formula & symmetry & case & method & remark & result & observed \\
\hline
CaFeOSe & Pnma & neutral Fe self-interstitial, 32 atoms per supercell & HSE06 & - & computed widest gap near the Fermi level 0.999 eV; computed gap between filled and empty levels 0.999 eV; net spin moment of the cell 2 μB; largest spin moment on one atom 3.544 μB & undoped CaFeOSe (orthorhombic layered, corner-shared FeSe2O2 tetrahedra, Pnma): band gap = 1.83 eV (single crystal, 300 K, single-crystal optical absorption) \\
K$_6$CuSi$_2$O$_8$ & P-1 & S dopant on an O site (site 3 of 4), S doping level: 12.5% & ωB97X & - & computed widest gap near the Fermi level 7.821 eV; computed gap between filled and empty levels 7.821 eV; net spin moment of the cell 1 μB; largest spin moment on one atom 0.615 μB & - \\
GeCu$_2$O$_4$ & Fddd & Ta dopant on a Ge site, on 1 of 4 sublattice sites & HSE06 & not the ground state & computed widest gap near the Fermi level 2.535 eV; computed gap between filled and empty levels 0.000 eV; net spin moment of the cell 7 μB; largest spin moment on one atom 0.664 μB & - \\
MoSTe & P-6m2 & Br substituting for Te, 1 in 8 & LDA & - & computed widest gap near the Fermi level 0.319 eV; computed gap between filled and empty levels 0.000 eV & - \\
strontium orthostannate (Sr$_2$SnO$_4$) & P4$_2$/ncm & Cr dopant on a Sn site, on 1 of 4 sublattice sites & PBEsol+U & doubtful & computed widest gap near the Fermi level 0.901 eV & undoped Sr2SnO4 (Cmce): optical gap = 4.6 eV (roughly, at an unstated temperature, by optical absorption) \\
TlSnGaF$_6$ & P3 & Ag dopant on a Sn site, on 1 of 6 sublattice sites & HSE06 & - & computed widest gap near the Fermi level 2.714 eV; computed gap between filled and empty levels 1.987 eV; net spin moment of the cell 1 μB; largest spin moment on one atom 0.240 μB & - \\
Rb2PdH4 & P42/mnm & Au substituting for Pd, 1 in 8 & GGA-PBEsol & - & computed widest gap near the Fermi level 2.782 eV; computed gap between filled and empty levels 0.017 eV & - \\
Cs$_2$Hg$_3$Se$_4$ & C2/m & neutral Se antisite on the Hg site (next to 2 Se), 36 atoms per supercell & PBEsol+D3(BJ) & - & computed widest gap near the Fermi level 1.041 eV; computed gap between filled and empty levels 1.041 eV & undoped Cs2Hg3Se4 (Ibam): band gap = 2.1 eV \\
Mg2Sn2PAs3 & C2 & - & TM & - & computed widest gap near the Fermi level 0.977 eV; computed gap between filled and empty levels 0.977 eV & - \\
anatase titanium dioxide & - & - & r²SCAN & - & computed widest gap near the Fermi level 2.527 eV; computed gap between filled and empty levels 2.527 eV & optical gap = 3.2 eV (the edge, not the first allowed direct transition, at room temperature, by optical absorption) \\
KH$_3$Cu$_2$P$_2$O$_8$F$_2$ & C2/m & neutral O-site vacancy (site 3 of 3), 36 atoms per supercell & HSE06 & doubtful & computed widest gap near the Fermi level 2.877 eV & - \\
Cd5ZnSe5Te & P3 & neutral Te-on-Cd antisite (site 3 of 3), 36-atom cell & DD-r2SCANH & - & computed widest gap near the Fermi level 1.720 eV; computed gap between filled and empty levels 1.720 eV & - \\
SiSSe & C2/m & As dopant on a S site, As doping level: 25% & LDA & doubtful & computed widest gap near the Fermi level 1.256 eV & - \\
MgZn$_2$Te$_3$ & Cmc2$_1$ & neutral Mg antisite on the Zn site (site 1 of 2), 24 atoms per supercell & r²SCAN & - & computed widest gap near the Fermi level 2.159 eV; computed gap between filled and empty levels 2.159 eV & - \\
SnSCNF & Pnma & - & LDA & - & computed widest gap near the Fermi level 2.606 eV; computed gap between filled and empty levels 2.606 eV & - \\
KBa2TlI6 & R3 & neutral Ba vacancy (site 2 of 2), 30-atom cell & DSH & - & computed widest gap near the Fermi level 3.283 eV; computed gap between filled and empty levels 2.651 eV & - \\
NbMo$_2$Se$_6$ & - & neutral Nb antisite on the Mo site (site 2 of 2) in a sheet, 27 atoms per supercell & HSE06+SOC & - & computed widest gap near the Fermi level 0.998 eV; net spin moment of the cell 1.985 μB; largest spin moment on one atom 0.378 μB; largest orbital moment on one atom, in size 0.169 μB & - \\
In$_3$GaSe$_3$S & - & Zn dopant on a Ga site in a sheet, on 1 of 4 sublattice sites & HISS & - & computed widest gap near the Fermi level 1.485 eV; computed gap between filled and empty levels 1.032 eV; net spin moment of the cell 1 μB; largest spin moment on one atom 0.163 μB & - \\
chalcopyrite CuGaS2 & I-42d & - & TPSSh & - & computed widest gap near the Fermi level 1.735 eV; computed gap between filled and empty levels 1.735 eV & band gap = 2.33 eV \\
Hg$_2$Zn$_2$S$_3$Se & Cm & Br dopant on a Se site, on 1 of 4 sublattice sites & BLYP & - & computed widest gap near the Fermi level 0.492 eV; computed gap between filled and empty levels 0.000 eV & - \\
InRhF$_6$ & R-3 & Co dopant on a Rh site, on 1 of 4 sublattice sites & HSE06 & doubtful & computed widest gap near the Fermi level 1.447 eV & - \\
MgZnSe$_2$ & Cm & neutral Zn-site vacancy (site 1 of 3), 24 atoms per supercell & HSE06 & - & computed widest gap near the Fermi level 1.757 eV; computed gap between filled and empty levels 0.310 eV; net spin moment of the cell 2 μB; largest spin moment on one atom 0.369 μB & - \\
B$_3$P$_2$Sb & P3m1 & - & HSE06 & - & computed widest gap near the Fermi level 0.600 eV; computed gap between filled and empty levels 0.600 eV & - \\
In$_3$GaN$_4$ & Cm & neutral Ga self-interstitial, 32 atoms per supercell & SOGGA11 & - & computed widest gap near the Fermi level 0.213 eV; computed gap between filled and empty levels 0.000 eV & - \\